{"compound": "L12 NbRh3", "system": "(110)-plane biaxial strain: +3%", "method": "r²SCAN-L", "mean density of states in a window of roughly ±0.2 eV centred on E_F [states/eV per atom]": 0.656, "average band velocity magnitude at E_F [10⁵ m/s]": 4.660, "strain energy [meV per atom]": 39.33, "average in-plane normal stress (+ tensile, − compressive) [GPa]": 13.92}
{"compound": "cubic intermetallic Mo2NiGa", "space_group": "F-43m, cubic", "method": "HSEsol", "remark": "doubtful: a missing or small moment may come from starting with too little spin, or none", "mean density of states in a window of roughly ±0.2 eV centred on E_F [states/eV per atom]": 0.664, "average band velocity magnitude at E_F [10⁵ m/s]": 3.593}
{"compound": "cubic intermetallic MgHfPtZn", "space_group": "F-43m, cubic", "system": "(001)-plane biaxial strain: +0.75%", "method": "GGA-PBEsol", "mean density of states in a window of roughly ±0.2 eV centred on E_F [states/eV per atom]": 0.452, "average band velocity magnitude at E_F [10⁵ m/s]": 4.270, "strain energy [meV per atom]": 0.612, "average in-plane normal stress (+ tensile, − compressive) [GPa]": 0.807}
{"compound": "tetragonal intermetallic InNiSn", "space_group": "P4/nmm, tetragonal", "method": "HSE", "mean density of states in a window of roughly ±0.2 eV centred on E_F [states/eV per atom]": 0.252}
{"compound": "LuZr4", "space_group": "I4/m", "method": "GGA-PBEsol", "mean density of states in a window of roughly ±0.2 eV centred on E_F [states/eV per atom]": 1.454, "Voigt–Reuss–Hill shear modulus [GPa]": 32.54, "polycrystalline Young's modulus (Hill) [GPa]": 86.41, "second-order elastic constant C11 [GPa]": 118.8, "second-order elastic constant C12 [GPa]": 56.86, "second-order elastic constant C13 [GPa]": 73.36}
{"compound": "hexagonal Ti4CdC2P", "space_group": "P-6m2, hexagonal", "system": "lattice parameters set to Ti4InC2P values", "method": "r²SCAN", "mean density of states in a window of roughly ±0.2 eV centred on E_F [states/eV per atom]": 0.561}
{"compound": "TiNbCuAl3", "space_group": "R3m", "method": "LAK", "mean density of states in a window of roughly ±0.2 eV centred on E_F [states/eV per atom]": 0.512}
{"compound": "LaCuSi", "space_group": "P63/mmc", "system": "-1.5% uniaxial strain along [11-20]", "method": "TM", "mean density of states in a window of roughly ±0.2 eV centred on E_F [states/eV per atom]": 0.652}
{"compound": "orthorhombic intermetallic NbZr3", "space_group": "Pmm2, orthorhombic", "method": "HSE", "mean density of states in a window of roughly ±0.2 eV centred on E_F [states/eV per atom]": 0.804, "average band velocity magnitude at E_F [10⁵ m/s]": 4.345}
{"compound": "rhombohedral ZrCdNAs", "space_group": "R-3m, rhombohedral", "system": "lattice parameters set to ThCdNAs values", "method": "GGA-PBEsol", "mean density of states in a window of roughly ±0.2 eV centred on E_F [states/eV per atom]": 0.157}
{"compound": "V4InGa", "space_group": "C2/m", "method": "HSE12s+SOC", "mean density of states in a window of roughly ±0.2 eV centred on E_F [states/eV per atom]": 0.447}
{"compound": "YCo4Ga", "space_group": "F-43m", "system": "-3% uniaxial strain along [001], other dimensions held", "measured": "unstrained YCo4Ga (alloy, P6/mmm): ordered moment = 1 μB (for Co, 293 K, neutron powder diffraction)", "method": "HSE", "mean density of states in a window of roughly ±0.2 eV centred on E_F [states/eV per atom]": 0.341, "spin polarization near E_F [%]": 20.25, "maximum local spin moment [Bohr magnetons]": 2.023, "strain energy [meV per atom]": 4.395, "uniaxial stress σ (positive in tension) [GPa]": -2.835}
{"compound": "SrAu2AgAl2", "space_group": "P-3m1", "method": "GGA-PBEsol", "mean density of states in a window of roughly ±0.2 eV centred on E_F [states/eV per atom]": 0.357, "Voigt–Reuss–Hill shear modulus [GPa]": 35.55, "polycrystalline Young's modulus (Hill) [GPa]": 92.12, "second-order elastic constant C11 [GPa]": 152.7, "second-order elastic constant C12 [GPa]": 66.62, "second-order elastic constant C13 [GPa]": 45.45}
{"compound": "orthorhombic RbAg2F3 (rubidium silver fluoride)", "space_group": "Immm, orthorhombic", "system": "lattice parameters set to RbNa2F3 values", "method": "LDA", "mean density of states in a window of roughly ±0.2 eV centred on E_F [states/eV per atom]": 0.148}
{"compound": "tetragonal HfRu2B2 (hafnium ruthenium boride)", "space_group": "I4/mmm, tetragonal", "system": "12 GPa", "method": "r²SCAN", "mean density of states in a window of roughly ±0.2 eV centred on E_F [states/eV per atom]": 0.547}
{"compound": "orthorhombic VWP2 (vanadium tungsten phosphide)", "space_group": "Pmc21, orthorhombic", "method": "r²SCAN+SOC", "mean density of states in a window of roughly ±0.2 eV centred on E_F [states/eV per atom]": 0.571}
{"compound": "orthorhombic V2Nb2CN3", "space_group": "Amm2, orthorhombic", "method": "HISS", "mean density of states in a window of roughly ±0.2 eV centred on E_F [states/eV per atom]": 0.420}
{"compound": "monoclinic Al4N2PSb", "space_group": "Pm, monoclinic", "system": "under uniaxial strain of +1.5% in the [001] direction", "method": "HSE", "mean density of states in a window of roughly ±0.2 eV centred on E_F [states/eV per atom]": 0.097}
{"compound": "cubic TiAg3Te4 (titanium silver telluride)", "space_group": "P-43m, cubic", "method": "HSE", "mean density of states in a window of roughly ±0.2 eV centred on E_F [states/eV per atom]": 0.679}
{"compound": "tetragonal intermetallic Mg4HfAg", "space_group": "P4/mmm, tetragonal", "method": "AM05+SOC", "mean density of states in a window of roughly ±0.2 eV centred on E_F [states/eV per atom]": 0.562}
{"compound": "cubic intermetallic Cu3In", "space_group": "Pm-3m, cubic", "method": "r²SCAN+rVV10", "mean density of states in a window of roughly ±0.2 eV centred on E_F [states/eV per atom]": 0.278, "average band velocity magnitude at E_F [10⁵ m/s]": 11.83}
{"compound": "Ti4PdAg", "space_group": "Cmmm", "method": "r²SCAN", "mean density of states in a window of roughly ±0.2 eV centred on E_F [states/eV per atom]": 0.517}
{"compound": "Ca2Au3", "space_group": "P-3m1", "system": "on the lattice of Ca2Cu3", "method": "LDA", "mean density of states in a window of roughly ±0.2 eV centred on E_F [states/eV per atom]": 0.385}
{"compound": "trigonal TaNbS2Se2", "space_group": "P3m1, trigonal", "method": "r²SCAN+rVV10", "mean density of states in a window of roughly ±0.2 eV centred on E_F [states/eV per atom]": 0.838}